Simulation summary

crystal & space group & system & method & remark & result & experimental value \\
\hline
beta-Li$_3$AsO$_4$ & - & +1% isotropic strain within the (001) plane & PET-OMAD-S (machine-learned potential) & - & V/N 10.7 Å3/atom & - \\
wurtzite AlP & P6$_3$mc & - & r2SCAN+D3(BJ)-ATM & without LO-TO splitting & highest-frequency Γ mode without LO–TO splitting 444 1/cm & - \\
6H-SiC & P63mc & started as P63mc (form 2) & rVV10 & - & ρ 3.140 g/cc; average nearest-neighbor distance ⟨d$_{NN}$⟩ 1.901 Å; length of lattice vector a 3.105 Å; c 15.24 Å; minimum pair distance r$_{min}$ around Si sites 1.900 Å & density 3.2 g/cm³ (α (6H)), a = 3.081, c = 15.117 Å (6H) \\
La2YAl3O9 & Cmmm & +1.6% biaxial strain in the (001) plane & SevenNet-0 (machine-learned potential) & - & V/N 11.0 Å3/atom & - \\
CdSnS$_3$ & R$\bar{3}$ & - & PBE+D3(BJ) & - & formation energy from the elements -0.57 eV per atom & - \\
Mg3Zn5O8 & Cm & - & PBEsol & - & V/N 11.9 Å3/atom & - \\
Ta$_2$VC$_3$ & Immm & +0.75% isotropic strain within the (100) plane & PET-OMat-S (machine-learned potential) & - & V/N 10.7 Å3/atom & - \\
Hf$_3$VS$_8$ & P2/m & uniaxially strained by -2% along [010] & PBE+D3(BJ) & - & longest V–neighbour distance in the first coordination sphere 2.429 Å; average strain perpendicular to the loading direction 0.358 % & - \\
SrCdZnAs$_2$ & P3m1 & +3% isotropic strain within the (0001) plane & PBEsol+U & doubtful: so small a gap may close between the k-points & calculated E$_g$ 0.07 eV & - \\
BaPdCdGa2 & P4/nmm & - & MACE-MPA-0 (machine-learned potential) & - & formation energy from the elements -0.52 eV per atom & - \\
cubic ScN & - & - & LAK & - & V/N 11.6 Å3/atom & volume 11.39 Å³/atom (diffraction) \\
LiMnNbO$_4$ & P4$_3$22 & - & PBE+U & - & total magnetic moment per atom 0.00 μ_B/atom & - \\